First-principles data

At the DFT (PBEsol) level, TaW2B6 in R-3m (-0.5% uniaxial strain along [11-20]) (remark: without LO-TO splitting) shows a maximum zone-center phonon frequency (no LO-TO splitting) of 907 cm^-1. When MgNb2O6 (Pbcn) is measured, the highest zone-centre phonon is 906.8 cm⁻¹ (powder, doped, Raman). According to DFT (PBEsol), MgNb2O6 (magnesium metaniobate) in C2/m, monoclinic (remark: without LO-TO splitting) has a maximum zone-center phonon frequency (no LO-TO splitting) of 854 cm^-1. At the DFT (PBEsol) level, ScInN2 in R3m, rhombohedral (remark: without LO-TO splitting) shows a maximum zone-center phonon frequency (no LO-TO splitting) of 632 cm^-1. According to PET-OMAD-S (machine-learned potential), B19 MoRh (remark: without LO-TO splitting) has a maximum zone-center phonon frequency (no LO-TO splitting) of 212 cm^-1.